Sc2O [P63mc] by DFT (PBEsol) -> ΔH_f -2.03 eV atom⁻¹
AlFeMnW [F-43m, cubic] by DFT (LDA) -> lowest optical phonon frequency at Γ (imaginary shown as negative) 189.1 cm⁻¹
Ga2AlP2Sb [Cm, monoclinic], ε_biax = -2% in the (100) plane by DFT (r2SCAN) (remark: doubtful) -> mean electronic dielectric constant ε_∞ 10.07, n_∞ (orientational average) 3.173
Zr3Te [Pm-3m] by DFT (LDA) -> mean atomic volume 20.7 A^3/atom
chalcopyrite GaCuSe2 by PET-OMAD-S (machine-learned potential) -> ΔH_f -0.45 eV atom⁻¹; vs experiment: formation enthalpy = -316.6 kJ/mol, or -0.8203 eV/atom
Cd3Se2Te [I-4m2] by DFT (PBEsol) -> lowest optical phonon frequency at Γ (imaginary shown as negative) 36.16 cm⁻¹, lattice thermal conductivity (κ_xx + κ_yy + κ_zz)/3 at 300 K 4.420 W/(m K), phonon thermal conductivity perpendicular to the c-axis at 300 K 4.788 W/(m K), Tr(κ_L)/3 at 300 K with zero isotopic mass variance 4.482 W/(m K)
AuRb3Br2 [Immm, orthorhombic] by hybrid DFT (HSE06) -> calculated energy gap 3.79 eV
NbKO2 [R3m, rhombohedral] by DFT (PBEsol) -> elastic Debye temperature θ_D 580.5 K
AlInHfY [P4mm, tetragonal] by DFT (LDA) -> mean density of states in a window of roughly ±0.2 eV centred on E_F 0.870 states/eV per atom
HgCa2O3 [R-3m, rhombohedral] by DFT (r2SCAN) -> orientationally averaged effective hole mass (harmonic average) 1.166 m_e
TiPbSc2O6 [R3, rhombohedral], (0001)-plane biaxial strain: +3.6%, cell clamped out of plane by hybrid DFT (HSE06) -> calculated energy gap 3.74 eV
Bi3ScSe4Cl4 [Cm, monoclinic] by r²SCAN+D3(BJ)-ATM -> orientationally averaged effective hole mass (harmonic average) 1.716 m_e, enthalpy of mixing ΔH_mix from the P63mc end members BiSeCl and ScSeCl -6.808 meV/atom
ZrTiN2 [Pmma] by PBEsol+DMFT -> calculated energy gap 0.00 eV
NbW3Se7Te [P3m1] by rVV10 -> lowest optical phonon frequency at Γ (imaginary shown as negative) 13.72 cm⁻¹
InZnCsCl6 [P312, trigonal] by hybrid DFT (HSE06) -> ΔH_f -1.48 eV atom⁻¹
YNiP [P63/mmc] by hybrid DFT (HSE06) -> calculated energy gap 0.00 eV
NaScS2 [R-3m] by DFT (PBEsol) -> lowest optical phonon frequency at Γ (imaginary shown as negative) 144.9 cm⁻¹, lattice thermal conductivity (κ_xx + κ_yy + κ_zz)/3 at 300 K 6.328 W/(m K), phonon thermal conductivity perpendicular to the c-axis at 300 K 7.872 W/(m K), lattice thermal conductivity parallel to c (300 K) 3.238 W/(m K), Tr(κ_L)/3 at 300 K with zero isotopic mass variance 6.357 W/(m K)
SnCdRb2Br6 [R3, rhombohedral] by PET-MAD-S 1.6 (machine-learned potential) (remark: without LO-TO splitting) -> highest phonon wavenumber at q = 0 (without LO–TO splitting) 165 cm⁻¹
YCo3B2 [P6/mmm], at 5 GPa by DFT (r2SCAN) (remark: without LO-TO splitting) -> highest phonon wavenumber at q = 0 (without LO–TO splitting) 627 cm⁻¹
LaSr2NaSe4 [P2/m, monoclinic], ε_biax = -0.5% in the (001) plane by DFT (PBEsol) -> mean atomic volume 28.4 A^3/atom
Sb2S2Se [R-3m, rhombohedral] by r²SCAN+D3(BJ) -> ΔH_f -0.28 eV atom⁻¹
TiHfO4 [Pmn21, orthorhombic], at the lattice parameters of HfZrO4 by DFT (r2SCAN) -> ⟨d_NN⟩ 2.027 Å, mean distance d_avg of the 9 nearest atoms from the Ti site 2.334 Å
YSeI [Pmmn, orthorhombic], ε_biax = -1% in the (001) plane by optB88-vdW -> ΔE vs. the undeformed cell 1.792 meV/atom, mean in-plane normal stress in the tension-positive convention -0.822 GPa
SnMnS4 [P2/m, monoclinic], shear strain of +3% between the [010] and [001] directions by MS-PBEl -> mean density of states in a window of roughly ±0.2 eV centred on E_F 0.052 states/eV per atom, spin polarization P close to the Fermi level 24.21 %, maximum spin magnetic moment on a single atom 3.092 μB
GaP [Fm-3m], on the lattice of InP by DFT (LDA) -> mean density of states in a window of roughly ±0.2 eV centred on E_F 0.654 states/eV per atom, avg. Fermi velocity v_F 7.631 10⁵ m/s
NiCuAl2 [Fm-3m] by DFT (LDA) -> ΔH_f -0.48 eV atom⁻¹
B19 TiAu [Pmma] by r²SCAN+SOC -> maximum spin magnetic moment on a single atom 0.885 μB, max. abs. orbital moment on a single atom 0.004 μB; vs experiment: ordered moment = 0.15 μB (for Ti, at 2 K, by neutron diffraction, on a polycrystal)
Pd4Mo [R-3m, rhombohedral], ε_biax = -1.5% in the (0001) plane by hybrid DFT (HSE06) -> mean density of states in a window of roughly ±0.2 eV centred on E_F 0.796 states/eV per atom, ΔE vs. the undeformed cell 8.908 meV/atom, mean in-plane normal stress in the tension-positive convention -6.931 GPa
Ti3ZrS8 [R-3m, rhombohedral] by SCAN (remark: doubtful: it includes the strain energy of another functional's geometry) -> ΔH_f -1.56 eV atom⁻¹
Sn7Ge6Pb3 [Pm, monoclinic] by HISS -> calculated energy gap 0.00 eV
stannite SnCoAg2S4 by DFT (r2SCAN) -> mean atomic volume 22.5 A^3/atom
V2MoCr [Fm-3m], +1.5% uniaxial strain along [110], other dimensions held by hybrid DFT (HSE06) -> calculated energy gap 0.00 eV